Calculations on rhombohedral Bi₂Sb₂S₃ (space group R3̄m, #166) with HSE06+D3(BJ) (remark: without LO-TO splitting) yield a top optical phonon of 261 cm⁻¹.
Calculations on hexagonal thorium thallium indium fluoride ThTlInF₆ (space group P6̄, #174) with DFT-PBEsol (remark: without LO-TO splitting) yield a top optical phonon of 437 cm⁻¹.
Calculations on rhombohedral SnGe₂Si₃N₈ (space group R3̄m, #166) with PET-OMat-S+D3(BJ) (machine-learned potential) (remark: without LO-TO splitting) yield a top optical phonon of 866 cm⁻¹.
Calculations on tetragonal tin selenide SnSe₂ (space group I4/mcm, #140) with DFT-HSE06 (remark: doubtful: differences from other cells or methods may come from unequal k-meshes, smearings or other settings; without LO-TO splitting) yield a top optical phonon of 275 cm⁻¹.
Calculations on rhombohedral Sn₂GeSi₂ (space group R3̄m, #166) (+1.6% equibiaxial strain in (0001)) with PET-MAD-S 1.6 (machine-learned potential) (remark: without LO-TO splitting) yield a top optical phonon of 397 cm⁻¹.
With DFT-PBEsol, we obtain for orthorhombic intermetallic Ti₄PdAg (space group Cmmm, #65) (remark: without LO-TO splitting) a top optical phonon of 305 cm⁻¹.
With r2SCAN+D3(BJ), we obtain for orthorhombic tantalum oxide Ta₂O₅ (space group Cmmm, #65) (remark: without LO-TO splitting) a top optical phonon of 866 cm⁻¹.
With DFT-HSE06, we obtain for cubic intermetallic TaRhCoCu (space group F4̄3m, #216) (remark: without LO-TO splitting) a top optical phonon of 231 cm⁻¹.
With DFT-PBEsol, we obtain for NiIn4Cu2 (space group I4/mmm) (remark: without LO-TO splitting) a top optical phonon of 205 cm⁻¹.
Calculations on cubic intermetallic TiV₂Ir (space group F4̄3m, #216) with SevenNet-0 (machine-learned potential) (remark: without LO-TO splitting) yield a top optical phonon of 184 cm⁻¹.
Calculations on tetragonal cesium beryllium phosphide CsBe₄P₃ (space group P4/mmm, #123) (+2% uniaxial strain parallel to [100]) with DFT-r2SCAN (remark: without LO-TO splitting) yield a top optical phonon of 608 cm⁻¹.
Calculations on trigonal Zr₂SSe₂Te (space group P3m1, #156) with r2SCAN+D3(BJ) (remark: without LO-TO splitting) yield a top optical phonon of 304 cm⁻¹.
Calculations on hexagonal rubidium scandium telluride RbScTe₂ (space group P6₃/mmc, #194) with DFT-PBEsol (remark: without LO-TO splitting) yield a top optical phonon of 243 cm⁻¹.
Calculations on Ti2TaNbC4 (space group P2/m) with PET-OMat-S (machine-learned potential) (remark: without LO-TO splitting) yield a top optical phonon of 694 cm⁻¹.
Calculations on 1T-PdSe₂ (-2% uniaxial strain parallel to [0001]) with DFT (LDA) (remark: without LO-TO splitting) yield a top optical phonon of 232 cm⁻¹. In the lab, unstrained PdSe2 (orthorhombic puckered pentagonal layered, Pbca) shows a highest zone-centre phonon of 271.5 cm⁻¹ (300 K, Raman).
Calculations on tetragonal intermetallic NbPd₂Al (space group P4/mmm, #123) (at 8 GPa) with DFT-PBEsol (remark: without LO-TO splitting) yield a top optical phonon of 340 cm⁻¹.